PtPdGeSi (P21/m), -0.5% biaxial strain in the (100) plane | DFT-r2SCAN | lattice constant a 5.689 Å | lattice constant b 3.588 Å | lattice constant c 6.111 Å | density 10.71 g/cm³ | mean distance to the nearest neighbour 2.449 Å | shortest distance from Si to its first shell of neighbours 2.410 Å
BaPbTi2O6 (Amm2) | DFT-PBEsol | lattice constant a 7.850 Å | lattice constant b 5.635 Å | lattice constant c 5.692 Å | density 7.074 g/cm³ | mean distance to the nearest neighbour 2.031 Å | shortest distance from Ba to its first shell of neighbours 2.769 Å
ZrTi4N5 (R-3m), -0.8% biaxial strain in the (10-10) plane | DFT-PBE | lattice constant a 3.063 Å | lattice constant c 37.15 Å | density 5.860 g/cm³ | mean distance to the nearest neighbour 2.137 Å | shortest distance from Zr to its first shell of neighbours 2.245 Å | longest distance from Zr to its first shell of neighbours 2.252 Å
AlBNP (Cm) | r²SCAN+rVV10 | lattice constant a 15.69 Å | lattice constant b 2.917 Å | lattice constant c 4.435 Å | density 2.711 g/cm³ | mean distance to the nearest neighbour 1.727 Å | β of the conventional cell 92.55 °
scheelite-type ZnCaF4 | DFT-PBE | lattice constant a 5.351 Å | lattice constant c 11.22 Å | density 3.750 g/cm³ | mean distance to the nearest neighbour 2.025 Å [observed: a = 5.323, c = 11.012 Å (scheelite type)]
ordered Hf0.75Ti0.25O2 (I-42m), -1.2% [110] uniaxial strain | DFT-r2SCAN | lattice constant a 4.998 Å | lattice constant c 10.36 Å | density 9.134 g/cm³ | mean distance to the nearest neighbour 1.969 Å | shortest distance from O to its first shell of neighbours 1.846 Å | longest distance from O to its first shell of neighbours 2.222 Å
InAgLi2 (F-43m) | DFT-PBEsol | lattice constant a 6.480 Å | density 5.775 g/cm³ | mean distance to the nearest neighbour 2.806 Å [observed: a = 6.58 Å (X-ray powder diffraction)]
Sr2Pd2In (C2/c) | DFT-r2SCAN | lattice constant a 10.47 Å | lattice constant b 6.055 Å | lattice constant c 8.366 Å | density 6.478 g/cm³ | mean distance to the nearest neighbour 2.944 Å | β of the conventional cell 103.6 ° [observed: a = 10.487, b = 6.035, c = 8.306 Å (Crystal structure determination, on the paper's own axes)]